Computed values

## CaPo (space group Fm-3m)
HSE06 results
highest vibration at Γ, without the longitudinal shift, in HSE06: 142 cm⁻¹
strength of the strongest infrared line in HSE06: 492 km/mol per formula unit
strength per volume of all the infrared lines in HSE06: 7.04 km/mol per Å³
share of the strongest infrared line in the strength of all, in HSE06: 100 %
frequency of the strongest infrared line in HSE06: 142 cm⁻¹

## Cr2TiO5 (space group Cmcm)
HSE06 results
highest vibration at Γ, without the longitudinal shift, in HSE06: 826 cm⁻¹
strength of the strongest infrared line in HSE06: 2079 km/mol per formula unit
strength per volume of all the infrared lines in HSE06: 100.09 km/mol per Å³
share of the strongest infrared line in the strength of all, in HSE06: 24 %
frequency of the strongest infrared line in HSE06: 474 cm⁻¹

## 3R-CuFeO2
HSE06 results
highest vibration at Γ, without the longitudinal shift, in HSE06: 697 cm⁻¹
scattering efficiency of the strongest Raman line above 50 cm⁻¹ in HSE06: 984.3 10⁻⁹ per cm and steradian
scattering efficiency of all the Raman lines above 50 cm⁻¹, longitudinal ones aside, in HSE06: 1284.0 10⁻⁹ per cm and steradian
share of the strongest Raman line in the spectrum's area, in HSE06: 77 %
frequency of the strongest Raman line in HSE06: 697 cm⁻¹
expt.: highest zone-centre phonon = 692.3 cm⁻¹ (rhombohedral delafossite, single crystal, Raman spectroscopy)

## Sr2LuBiO6 (space group P2_1/c)
HSE06 results
highest vibration at Γ, without the longitudinal shift, in HSE06: 690 cm⁻¹
strength of the strongest infrared line in HSE06: 1064 km/mol per formula unit
strength per volume of all the infrared lines in HSE06: 52.57 km/mol per Å³
share of the strongest infrared line in the strength of all, in HSE06: 14 %
frequency of the strongest infrared line in HSE06: 266 cm⁻¹

## layered perovskite Ca3Ti2O7
HSE06 results
highest vibration at Γ, without the longitudinal shift, in HSE06: 821 cm⁻¹
strength of the strongest infrared line in HSE06: 2823 km/mol per formula unit
strength per volume of all the infrared lines in HSE06: 127.08 km/mol per Å³
share of the strongest infrared line in the strength of all, in HSE06: 16 %

## SbSe2 (space group C2/m)
HSE06+D3 results
remark: relaxed again to a volume 9% smaller than its try's
highest vibration at Γ, without the longitudinal shift, in HSE06: 270 cm⁻¹
share of the strongest infrared line in the strength of all, in HSE06: 41 %
strength of the strongest infrared line in HSE06: 580 km/mol per formula unit
strength per volume of all the infrared lines in HSE06: 18.81 km/mol per Å³
frequency of the strongest infrared line in HSE06: 34 cm⁻¹

## MgRu2O6 (space group P4_2/mnm)
HSE06 results
highest vibration at Γ, without the longitudinal shift, in HSE06: 826 cm⁻¹
strength of the strongest infrared line in HSE06: 6476 km/mol per formula unit
strength per volume of all the infrared lines in HSE06: 194.35 km/mol per Å³
share of the strongest infrared line in the strength of all, in HSE06: 35 %

## double perovskite Ba2NiWO6
HSE06 results
highest vibration at Γ, without the longitudinal shift, in HSE06: 833 cm⁻¹
strength of the strongest infrared line in HSE06: 4943 km/mol per formula unit
strength per volume of all the infrared lines in HSE06: 79.45 km/mol per Å³
share of the strongest infrared line in the strength of all, in HSE06: 47 %
frequency of the strongest infrared line in HSE06: 320 cm⁻¹
expt.: highest zone-centre phonon = 816 cm⁻¹ (powder, Raman)